Computed values

GaN (gallium(III) nitride), atomically thin sheet / DFT-PBEsol / mean in-plane stiffness (2D Young's modulus): 107.2 N/m
GaAl3O6 [Cm], ε_biax = +1.5% in the (001) plane / DFT-PBEsol / electron effective mass m*: 0.34 m_e
cubic CsO4Cl [F-43m], +3.6% biaxial strain in the (111) plane / RPBE / lowest optical phonon frequency at Γ (imaginary shown as negative): -34.96 cm^-1
wurtzite MgTe [P63mc] / DFT-r2SCAN / volume per atom: 33.8 Å^3/atom; vs observed: volume = 32.42 Å³/atom (diffraction)
Zr6FeTe2 [P-62m], +3% uniaxial strain along [1-100] / DFT-PBEsol (remark: doubtful) / tension-positive uniaxial stress: 4.370 GPa
CuNiSe2 [P3m1], ε_biax = -2% in the (0001) plane / DFT-PBEsol / volume per atom: 17.6 Å^3/atom
AuCoIn [P6_3/mmc] / DFT (LDA) / magnetic moment: 0.12 Bohr magnetons per atom
RuIr2Co3 [P3m1] / DFT (LDA) / calculated band-gap energy: 0.00 eV
GaB5N6 [P-62m], -1.6% biaxial strain in the (11-20) plane / GFN1-xTB (tight binding) (remark: doubtful: it relaxed to a cell whose proportions differ from the given one's by over 8%) / calculated Eg^dir: 2.622 eV
Ag [Fm-3m] / DFT-PBE / volume per atom: 18.0 Å^3/atom; vs observed: volume = 16.87 Å³/atom (diffraction)
CsRbMg2Cl6 [P-6m2] / HSE06@PBE / calculated Eg^dir: 6.320 eV
SnSiO4 [C2], P = 3 GPa / DFT-PBE / volume per atom: 16.3 Å^3/atom
BaSrTi2O6 (BST50) [Cm], under uniaxial strain of -0.5% in the [010] direction / DFT-PBEsol / calculated band-gap energy: 1.95 eV; vs observed: Ba0.5Sr0.5TiO3 (alloy, Pm-3m): optical gap = 3.96 eV (film)
B1 zinc(II) oxide, ε_biax = -2% in the (110) plane / DFT-PBEsol / volume per atom: 9.5 Å^3/atom; vs observed: unstrained ZnO (P63mc): volume = 11.80 Å³/atom (diffraction)
NiPS3 [C2/m], +1% biaxial strain in the (001) plane / DFT-r2SCAN / hole effective mass mh* harmonically averaged over directions: 1.039 m_e / maximum local spin moment: 1.369 μ_B; vs observed: unstrained NiPS3 (monoclinic layered honeycomb, C2/m): ordered moment = 1.05 μB (for Ni, quoted from earlier experiment)
Zn3Se2Te [P-3m1] / SCAN / density of states N(E) averaged over approximately EF ± 0.2 eV: 0.213 states/eV per atom
orthorhombic sodium tantalum oxide [Pnma], under uniaxial strain of +2% in the [001] direction / DFT-PBEsol / calculated band-gap energy: 2.46 eV; vs observed: unstrained NaTaO3 (perovskite, Pnma): band gap = 4.0 eV (powder, diffuse reflectance)
Pt2Ni2GeSi3 [Pm], ε_biax = +1.6% in the (001) plane / PET-OMat-S (machine-learned potential) / volume per atom: 14.4 Å^3/atom
LiFe2ZnAs2 [P4mm], under uniaxial strain of +1% in the [001] direction / DFT-PBEsol / calculated band-gap energy: 0.00 eV
TiPtS2Se2 [P2/m] / rVV10 / ρ_calc: 6.028 g/cc / mean nearest-neighbour distance: 2.495 angstrom / lattice parameter a: 5.848 angstrom / cell length b: 3.608 angstrom / unit-cell parameter c: 6.083 angstrom / conventional unit cell angle β: 93.64 deg
Ga2TeSe [R3m], P = 2 GPa / GW (G0W0@PBE) / calculated band-gap energy: 0.71 eV; vs observed: GaTe0.5Se0.5 (alloy, monoclinic, C2/m): band gap = 1.8 eV (nanostructure, photoluminescence)
Sc2GaAlO6 [P-6m2], under uniaxial strain of +2.4% in the [11-20] direction, other dimensions fixed / MACE-MPA-0 (machine-learned potential) / strain energy per atom: 5.401 meV atom⁻¹ / tension-positive uniaxial stress: 6.369 GPa
Hf2S3Se [P3m1] / PBE+D3(BJ) / volume per atom: 22.2 Å^3/atom
orthorhombic perovskite potassium niobium oxide / HSE06@PBE / calculated band-gap energy: 3.81 eV